Computed values

Within Stillinger-Weber (force field), tetragonal Cd2STe (space group P-4m2, no. 115) ((110)-plane biaxial strain: +1%) is found to have a lowest optical-branch frequency at the BZ center (negative for an imaginary mode) of 100.5 cm⁻¹.
KLiH2Se2 (space group P-4m2) was studied in PBE0@PBE, where its calculated min. direct gap equals 4.155 eV.
CaZnNI (space group R3m) was studied in PBE, where its ρ equals 5.154 g/cm^3, its average distance from each atom to its closest neighbor equals 2.525 angstrom, its lattice constant a equals 3.657 angstrom, its unit-cell parameter c equals 20.57 angstrom and its Ca-site bond length averaged over the 3 nearest neighbours equals 2.473 angstrom.
Within RPBE, D019 YAl3 (space group P63/mmc) (-3.6% biaxial strain in the (0001) plane) is found to have a lowest optical-branch frequency at the BZ center (negative for an imaginary mode) of 133.0 cm⁻¹.
Within MEAM (force field), monoclinic CoCu (space group C2/m, no. 12) (uniaxial strain ∥ [100]: +0.8%) is found to have a volume per atom of 11.7 Å³/atom.
K2TaNbO6 (space group P4mm) was studied in PET-MAD-S 1.6 (machine-learned potential), where its volume per atom equals 12.9 Å³/atom.
tetragonal La6PbSn (space group P4/mmm, no. 123) was studied in PBE+SOC, where its electronic DOS in a window of about ±0.2 eV centered on the Fermi energy equals 1.381 states/eV per atom.
rhombohedral WCoAl10 (space group R-3, no. 148) was studied in LAK (remark: doubtful), where its electronic DOS in a window of about ±0.4 eV centered on the Fermi energy equals 0.430 states/eV per atom.
tetragonal Sc2GaN3 (space group I4/mmm, no. 139) was studied in PET-OMAD-S (machine-learned potential), where its arithmetic mean of the Voigt and Reuss shear moduli equals 148.5 GPa, its E_Hill equals 358.5 GPa, its C11 equals 408.7 GPa, its C12 equals 58.42 GPa, its C13 equals 136.2 GPa and its C33 equals 360.3 GPa.
Within GW (G0W0 from PBE), CsPbI3 (space group Pm-3m) (on the lattice of RbPbI3) is found to have a calculated min. direct gap of 1.878 eV.
Within PBEsol, a freestanding sheet of AuHO2 (uniaxial strain of +1.5% parallel to the shortest primitive vector, no Poisson relaxation) is found to have a calculated min. direct gap of 1.597 eV.
Within SevenNet-0 (machine-learned potential), SrZrIn3Sn3 (space group P4mm) is found to have a formation energy from the elements of -0.30 eV per atom.
Within CHGNet 0.3.0 (machine-learned potential), hexagonal CaGa2P2 (space group P63/mmc, no. 194) ((0001)-plane biaxial strain: +1.6%) is found to have a volume per atom of 21.4 Å³/atom.
Within GFN1-xTB (tight binding), cubic Al3GaP4 (space group P-43m, no. 215) is found to have a volume per atom of 21.7 Å³/atom.
In experiments on La2O3 (Ia-3), the volume is 18.62 Å³/atom (diffraction). Within LDA, trigonal La2O3 (space group P-3m1, no. 164) is found to have a volume per atom of 15.6 Å³/atom.
orthorhombic GeSiC (space group Imm2, no. 44) ((001)-plane biaxial strain: +1%) was studied in GFN1-xTB (tight binding), where its volume per atom equals 15.6 Å³/atom.
Within PBEsol, tetragonal HfZrTi2O8 (space group P-4m2, no. 115) is found to have a lattice constant a of 3.882 angstrom, a unit-cell parameter c of 10.09 angstrom, a ρ of 5.390 g/cm^3 and an average distance from each atom to its closest neighbor of 1.979 angstrom.
Within PBE, cubic Cu4Zn4AsP3 (space group P-43m, no. 215) ((001)-plane biaxial strain: -1.5%) (remark: doubtful) is found to have a strain-induced change in total energy of 1.822 meV/atom.
Within r²SCAN, LaPdSn (space group F-43m) is found to have a formation energy from the elements of -0.86 eV per atom.
Within PBE+D3(BJ), Cd2PI (space group R3m) is found to have a C44 of 1.12 GPa.
orthorhombic Te2MoO9 (space group Cmmm, no. 65) was studied in PET-OMAD-S (machine-learned potential), where its volume per atom equals 15.4 Å³/atom.
rhombohedral NaLiNb2O6 (space group R3, no. 146) (+3.6% biaxial strain parallel to (0001), zero out-of-plane strain) was studied in PBE, where its calculated band gap equals 3.05 eV.
Within MS2, monoclinic Ta2Ti2CN (space group Pm, no. 6) (remark: doubtful: it includes the strain energy of another functional's geometry) is found to have a formation energy from the elements of -0.89 eV per atom.
Within PBE, trigonal Hg2SSe (space group P3m1, no. 156) is found to have a bulk modulus B_0 of 46 GPa.
Within rigid-ion Morse (force field), Ba2ZrTiO6 (space group P4/mmm) (+1.5% uniaxial strain along [110], other dimensions held) is found to have a strain-induced change in total energy of 2.828 meV/atom and an axial stress under uniaxial loading (tensile positive) of 4.291 GPa.
Within PBE, rhombohedral Ni4GeSi3 (space group R3, no. 146) is found to have a lowest optical-branch frequency at the BZ center (negative for an imaginary mode) of 99.78 cm⁻¹.
trigonal Cd4S3Se (space group P3m1, no. 156) (-1.5% biaxial strain parallel to (0001), zero out-of-plane strain) was studied in B3LYP, where its calculated band gap equals 1.92 eV.
rhombohedral Cs6OCl4 (space group R-3c, no. 167) (constrained to the Cs6OBr4 lattice) was studied in HSE06@PBE, where its calculated band gap equals 3.52 eV.
Within PBE, rhombohedral AgAl (space group R-3m, no. 166) (atoms initially in the CuPt-type arrangement) is found to have a volume per atom of 17.0 Å³/atom.
hexagonal ScB3N4 (space group P-6m2, no. 187) was studied in rev-vdW-DF2, where its volume per atom equals 10.8 Å³/atom.
orthorhombic InI (space group Cmcm, no. 63) was studied in r²SCAN, where its arithmetic mean of the Voigt and Reuss shear moduli equals 8.60 GPa and its E_Hill equals 21.47 GPa.
Within MACE-MPA-0 (machine-learned potential), Cd2SSe (space group P3m1) (P3m1 order with 17% unlike pairs) is found to have a ΔE relative to the P3m1 ordered structure (33% unlike pairs) of -0.655 meV/atom.